First-principles data

- AlN in F4̄3m, under +1.2% shear between [001] and [110]: MEAM (force field) (remark: without LO-TO splitting) highest optical phonon frequency at Γ 806 cm^-1 [experiment: AlN (F-43m): highest zone-centre phonon = 646 cm⁻¹ (film, infrared spectroscopic ellipsometry)]
- AlBN₂ in P4̄m2, at a pressure of 2.5 GPa: DD-RSH-CAM calculated band gap 5.3 eV
- Cd₂HgZnSe₄ in Amm2: PBEsol polycrystalline shear modulus in the Voigt-Reuss-Hill approximation 16.96 GPa, VRH Young's modulus 46.05 GPa, Poisson's ratio (Voigt–Reuss–Hill average) 0.358, longitudinal sound speed in the polycrystalline material 3.498 km s⁻¹, polycrystalline shear wave velocity 1.646 km s⁻¹, Debye temperature ΘD from the average sound velocity 184.4 K
- IrPt₂Pd in P4/mmm: LDA DOS within ~0.2 eV of EF 1.692 states/eV per atom, average band velocity magnitude at EF 3.034 10⁵ m/s
- NiAu4Cu2 in I4/mmm: r2SCAN DOS within ~0.2 eV of EF 0.366 states/eV per atom
- LuCoPO in P4/nmm, under biaxial strain of -0.75% in the (001) plane: PBEsol (remark: without LO-TO splitting) highest optical phonon frequency at Γ 578 cm^-1
- MgSbO₂F in P2₁/m, ε_[001] = -1%, uniaxial: r2SCAN+rVV10 calculated band gap 3.7 eV
- Sc₂AlN₃ in P3̄m1, under biaxial strain of +2.4% in the (0001) plane: PBEsol calculated Eg^dir 1.751 eV